Simulation summary

When the (111) surface of L12 MnPt3 (Pm-3m) (6.8 Å film) is calculated with PBEsol, the net magnetization is 1.15 Bohr magnetons per atom. When ordered Zn0.5Cd0.5CO3 (No. 148) is calculated with r²SCAN, the calculated VBM–CBM gap is 3.97 eV. When the (001) surface of WGe (P213) (10.0 Å film) is calculated with r²SCAN, the near-Fermi-level density of states (DOS, window half-width ≈ 0.2 eV) is 0.482 states/eV per atom. When TiSn3O8 (No. 21) is calculated with MACE-MPA-0 (machine-learned potential), the E_form is -2.10 eV per atom. When Y2Zr2O7 pyrochlore is calculated with SevenNet-l3i5 (machine-learned potential), the atomic volume is 13.6 Å3/atom. We ran LDA on Sn at a substitutional site in A7 Sb (1 out of 32) (remark: doubtful) and found that its near-Fermi-level density of states (DOS, window half-width ≈ 0.4 eV) is 0.186 states/eV per atom. We ran SCAN on the ordered Sc0.5In0.5N (110) surface (No. 123) (film thickness 11.4 Å) and found that its VBM depth below vacuum is 3.88 eV. We ran PBE on a (110) surface slab of LaAu2 (≈8 Å thick, Au → In substitution at the outermost Au sites) and found that its E_vac − EF is 3.37 eV. When P at the Se position (6-fold site) in GeSb2Se2Te2 (No. 160) (1 out of 8) is calculated with rev-vdW-DF2, the lattice constant a is 4.120 Å, the c-axis length is 39.80 Å, the average distance from the dopant site to its 6 nearest neighbors is 2.899 Å and the volume change per atom is -2.177 %. We ran PBE on a neutral Ga vacancy (site 2 of 2) in Sc3Ga2AlN6 (Cm) (36-atom cell) and found that its calculated widest band gap in the vicinity of the Fermi level is 1.835 eV and its calculated ε(lowest unoccupied) − ε(highest occupied) is 0.033 eV. We ran r²SCAN on Cl at the S position in defect chalcopyrite CdGa2S4 (No. 82) (1 out of 20) and found that its calculated widest band gap in the vicinity of the Fermi level is 2.485 eV and its calculated ε(lowest unoccupied) − ε(highest occupied) is 0.000 eV. As measured, undoped CdGa2S4 (I-4) has a band gap of 3.44 eV. When Ga at the Al position (next to 8 Al and 4 Ta) in TiTaAl6 (No. 123) (1 out of 24) is calculated with PBE, the substitution energy is 0.11 eV. We ran PET-OMAD-S+D3(BJ) (machine-learned potential) on the (11-20) surface of MgZnO2 (R-3m) (6.1 Å film) and found that its surface energy is 2.36 J m⁻². We ran LDA on beta-Zr2N2S and found that its atomic volume is 13.9 Å3/atom. As measured, it has a volume of 14.47 Å³/atom (diffraction). When the TiTaCN (11-20) surface (No. 160) (film thickness 9.2 Å) is calculated with PBEsol, the ⟨dNN⟩ is 2.083 Å, the film thickness (nucleus to nucleus) is 7.739 Å and the closest atom–atom distance is 1.993 Å. We ran PBE on a neutral Al vacancy (6-fold site) in GaAlO3 (Cm) (30-atom cell, from the pure elements) and found that its E_f is 11.92 eV. When the RuNi (10-10) surface (No. 166) (film thickness 3.7 Å) is calculated with PBE, the E_vac − EF is 4.68 eV. When the 3C-SiC (110) surface (No. 216) (7.8-Å-thick slab passivated with hydrogen) is calculated with HSE06@PBE, the VBM depth below vacuum is 5.71 eV. When the ordered Ta0.5Nb0.5C (110) surface (No. 123) (film thickness 4.4 Å) is calculated with PBEsol, the ⟨dNN⟩ is 2.135 Å, the film thickness (nucleus to nucleus) is 2.285 Å and the closest atom–atom distance is 2.120 Å. We ran LDA on a neutral Ti monovacancy in ordered BaZr0.5Ti0.5O3 (No. 99) (supercell of 40 atoms) and found that its total spin magnetic moment of the cell is 4 μB and its maximum atom-resolved spin moment is 0.448 μB. When Cd2AsBr (No. 160) is calculated with PBE+D3(BJ), the atomic volume is 30.8 Å3/atom. When N at the Se position (next to 3 Mo) in ordered W0.5Mo0.5Se2 (No. 187) (1 out of 16) is calculated with HSE06, the calculated ε(lowest unoccupied) − ε(highest occupied) is 0.000 eV. We ran PBE+D3(BJ) on a two-dimensional (2D) nanosheet of MoSTe (No. 160) (2-layer-thick film) and found that its cleavage energy Ecl is 0.79 J m⁻². We ran PET-OMAD-S (machine-learned potential) on the Mg5ZnO6 (100) surface (No. 12) (film thickness 19.0 Å) and found that its surface energy is 0.93 J m⁻². We ran PBEsol on Rh at the Cr position in Sr2CrHfO6 (No. 225) (1 out of 4) and found that its near-Fermi-level density of states (DOS, window half-width ≈ 0.4 eV) is 0.312 states/eV per atom, its spin polarisation in the vicinity of the Fermi level is 83.69 %, its total spin magnetic moment of the cell is 5 μB and its maximum atom-resolved spin moment is 1.757 μB. When Ba at the K position in KNaTiF6 (No. 216) (1 out of 4) is calculated with LDA, the total spin magnetic moment of the cell is 1 μB and the maximum atom-resolved spin moment is 0.210 μB. We ran r²SCAN on Li3PSe3S (No. 8) and found that its highest Γ-point phonon frequency of the simulation cell is 512.5 1/cm and its excess enthalpy over a mechanical mixture of I-42m Li3PS4 and I-42m Li3PSe4 is 1.994 meV atom⁻¹. When PbHg2SeTe2 (Cm) is calculated with PBE0, the calculated VBM–CBM gap is 1.74 eV. We ran r²SCAN on the NiMoP2 (11-20) surface (No. 194) (film thickness 5.0 Å) (remark: doubtful: it includes the strain energy of another functional's geometry) and found that its surface energy is 2.01 J m⁻². When the (100) surface of HfO2 (P42/nmc) (3.6 Å film) is calculated with PBE, the electron affinity (EA) is 2.14 eV. In experiments on HfO2 (phase not stated), the electron affinity is 2.7 eV. When BiSbP2O10 (No. 2) is calculated with r²SCAN (remark: doubtful: it includes the strain energy of another functional's geometry), the E_form is -1.79 eV per atom. We ran rigid-ion Morse (force field) on the θ-Al2O3 (100) surface (film thickness 17.0 Å) and found that its surface energy is 1.73 J m⁻². Experiment gives Al2O3 (phase not stated) a mean surface energy of 0.905 J/m² (polycrystal).